DFT results

ordered Zr₀.₅Ti₀.₅N (space group P4/mmm, #123)
functional: LDA
remark: doubtful: it includes the strain energy of another functional's geometry
relative energy vs. the P6̄m2 polymorph: -46.75 meV atom⁻¹

ScNbPS₂ (space group R3m, #160), -1% biaxial strain in the (0001) plane
functional: PBE+D3(BJ)
strain perpendicular to the (0001) plane: 0.604 %

MoCo2Al (space group Fm-3m), +3% uniaxial strain along [001], other dimensions held
functional: LDA
density of electronic states g(E) within roughly 0.2 eV on either side of the Fermi level: 1.166 states/eV per atom
average vF: 2.025 10⁵ m/s
spin polarization near the Fermi level: -32.80 %
largest on-site spin moment: 0.772 μB
E(ε) − E(0): 6.831 meV atom⁻¹
axial stress under uniaxial loading (tensile positive): 6.160 GPa

In₄TeSe₂S (space group P3m1, #156)
functional: PBE0@PBE
calculated Eg (direct): 1.229 eV

AgAuF4 (space group I4/mcm), -2% biaxial strain in the (001) plane
functional: PBEsol
cell volume per atom: 14.3 Å^3/atom
observed: unstrained AgAuF4 (I4/mcm): volume 15.12 Å³/atom (diffraction)

Pb₆C₅Ge (space group P3m1, #156)
functional: PET-OMAD-S (machine-learned potential)
remark: doubtful: it includes the strain energy of another functional's geometry
E_form: 1.35 eV atom⁻¹

calcium oxide
functional: PBEsol+D3(BJ)
cell volume per atom: 13.2 Å^3/atom
observed: volume 13.91 Å³/atom (diffraction)

Co₂ZrSi₆ (space group P3̄m1, #164), -1% biaxial strain in the (11-20) plane
functional: PET-OMAD-S (machine-learned potential)
E(ε) − E(0): 2.460 meV atom⁻¹
direction-averaged in-plane stress σip (positive for tension): -2.801 GPa

Cs3Ag3Bi2 (space group P-6m2)
functional: PET-OMAD-S (machine-learned potential)
cell volume per atom: 38.6 Å^3/atom

lithium niobate (space group C2/m, #12)
functional: PBEsol
a-axis lattice constant: 5.021 Å
lattice parameter b: 9.616 Å
lattice parameter c: 5.037 Å
volumetric mass density: 4.127 g cm⁻³
average nearest-neighbour interatomic distance: 1.969 Å
cell angle beta (conventional cell): 102.0 degrees
observed: LiNbO3 (ilmenite, R3c): density 4.628 g/cm³ (single crystal)

MgLa₂S₄ (space group Fd3̄m, #227), at 3 GPa
functional: WC
calculated Eg (direct): 1.569 eV

Li₂MgI₄ (space group P4̄2m, #111)
functional: LAK
calculated Eg (direct): 4.300 eV